DFT results

## siderite (FeCO3) (R-3c)
r2SCAN results
unit-cell parameter a: 4.705 Å
cell length c: 15.00 Å
experiment: a = 4.692, c = 15.38 Å (siderite, single crystal, X-ray diffraction)

## spinel CoCr2O4 (Fd-3m), neutral Co vacancy, 28-atom cell
r2SCAN results
cell spin magnetic moment: 13 Bohr magnetons
maximum local spin moment: 2.756 Bohr magnetons

## AlB3N2P2 (P2_1/m)
r2SCAN+D3(BJ) results
remark: doubtful
formation energy from the elements: -0.41 eV per atom

## Zn2Mg2S3Se (Pmm2)
LDA results
reciprocal of the direction-averaged inverse hole effective mass: 0.745 mₑ

## MoW3Si8 (Pmmm), neutral tungsten-site vacancy (V_W) (site 2 of 2), 24-atom supercell
PBEsol results
remark: doubtful: the average over energy may be far from the value at the Fermi level itself, and can even change the other way
mean density of states in a window of roughly ±0.4 eV centred on EF: 0.156 states/eV per atom

## Ga2InAlS6 (R3), gallium-site germanium (Ge_Ga) (site 1 of 2), on 1 of 6 sublattice sites
PBEsol results
substitution energy: 1.22 eV

## AlScO3 (R3c)
PBEsol results
reciprocal of the direction-averaged inverse hole effective mass: 1.062 mₑ
shear modulus (VRH average): 103.3 GPa
modulus of elasticity (Hill average): 262.3 GPa
elastic tensor component C11: 383.4 GPa
elastic tensor component C12: 178.1 GPa
elastic tensor component C13: 99.48 GPa
experiment: AlScO3 (perovskite, Pnma): shear modulus 140 GPa (isotropic aggregate value)

## SnGe(001) surface (Pmma), 6.2 Å film with H-terminated surfaces
r2SCAN+SOC results
electron affinity χ: 4.09 eV

## HfZrZn2 (P4mm)
MACE-MPA-0 (machine-learned potential) results
formation energy from the elements: -0.16 eV per atom

## SnSiC2 (P-4m2)
SCAN results
V/N: 12.9 Å^3/atom

## Sn2Pb5S4Se3 (C2)
PBEsol results
unit-cell parameter a: 7.280 Å
cell length b: 29.42 Å
cell length c: 4.198 Å

## GeSiS4 (I-4)
HSE06@PBE results
computed largest Eg near the Fermi energy: 3.418 eV
computed E_LUMO − E_HOMO: 3.418 eV

## TiMo3N2 (Imm2)
MACE-MPA-0 (machine-learned potential) results
shear modulus (VRH average): 90.87 GPa
modulus of elasticity (Hill average): 244.1 GPa
Poisson's ratio from the Hill-averaged bulk and shear moduli: 0.343
longitudinal wave velocity of the polycrystalline aggregate: 6.761 km/s
transverse wave speed cT in a polycrystalline solid: 3.306 km/s
Debye temperature (elastic): 481.5 K

## ZrHfSr2S6 (I4/m)
BLYP results
remark: doubtful: it includes the strain energy of another functional's geometry
formation energy from the elements: -1.78 eV per atom

## ilmenite-type TaLiO3(0001) surface (R-3), film thickness 9.7 Å
SevenNet-0 (machine-learned potential) results
surface formation energy: 0.27 J m⁻²

## Al5GaN6 (Cm), neutral aluminum-site vacancy (V_Al) (site 5 of 5), 36-atom host supercell, chemical potentials taken from the elemental phases
SevenNet-l3i5+D3(BJ) (machine-learned potential) results
formation energy E_f: 9.93 eV

## Al3Ga2InP6 (Cm)
PBEsol results
unit-cell parameter a: 6.768 Å
cell length b: 11.73 Å
cell length c: 6.758 Å

## diamond cubic Si(110) surface (Fd-3m), 11.5 Å film with H-terminated surfaces
HSE06@PBE results
computed band gap: 1.59 eV
experiment: bulk Si (cubic, Fd-3m): band gap 1.11 eV

## L10 FeNi(101) surface (P4/mmm), film thickness 10.1 Å
PBEsol results
mean nearest-neighbour distance: 2.445 Å
slab thickness between the outermost nuclei: 8.045 Å
shortest interatomic distance: 2.434 Å

## ZnMg4O5, thin (100)-oriented layer, slab thickness ca. 9 Å, Miller indices {211} referred to the underlying cubic lattice
LAK results
computed band gap: 0.34 eV

## AlSe (C2/m), 2D sheet, layer count 2
GLLB-SC results
computed minimum direct band gap: 3.753 eV

## Al4Sb3As (P-43m)
PET-MAD-S 1.6 (machine-learned potential) results
shear modulus (VRH average): 29.83 GPa
modulus of elasticity (Hill average): 75.62 GPa
maximum zone-centre vibrational frequency of the computational cell: 346.8 cm⁻¹
formation energy referenced to the F-43m phases of AlSb and AlAs: 24.10 meV atom⁻¹

## NiSi2 (Fm-3m), nickel-site manganese (Mn_Ni), on 1 of 8 sublattice sites
PBE results
remark: doubtful: it includes the strain energy of another functional's geometry
substitution energy: -0.08 eV

## Ti3SrBa2O9 (Pm), titanium-site iron (Fe_Ti) (site 1 of 2), on 1 of 6 sublattice sites
PBE results
substitution energy: 6.34 eV

## Ni (Fm-3m)
LDA results
net magnetic moment μ: 0.62 μ_B/atom
experiment: saturation moment per atom 0.6 μB (bulk)

## GaInAsSb (R3m)
PBE results
V/N: 30.3 Å^3/atom

## Ga3Zr (I4/mmm), zirconium-site niobium (Nb_Zr), on 1 of 9 sublattice sites
PBEsol results
unit-cell parameter a: 3.854 Å
cell length c: 9.016 Å
mean distance between the dopant and its 12 nearest neighbours: 2.864 Å
lattice volume change on a per-atom basis: -0.977 %

## zinc-blende GaAs (F-43m)
Tersoff (force field) results
V/N: 22.6 Å^3/atom
experiment: volume 22.59 Å³/atom (diffraction)

## HfTi4N5 (R-3m), neutral Ti-on-Hf antisite, 40-atom cell, from the pure elements
PBEsol results
formation energy E_f: -0.28 eV

## Bi2Sb2SeTe5 (Cm), 2D sheet, layer count 2
LDA results
remark: doubtful
ionization potential (IP): 5.03 eV

## WTaS2Se2 (P-6m2), neutral sulfur-site vacancy (V_S), 24-atom host supercell, chemical potentials taken from the elemental phases
PET-OMAD-S (machine-learned potential) results
remark: doubtful: it includes the strain energy of another functional's geometry
formation energy E_f: 3.64 eV

## MoNbS2Se2, 2D sheet
PBEsol results
remark: doubtful
WF: 5.79 eV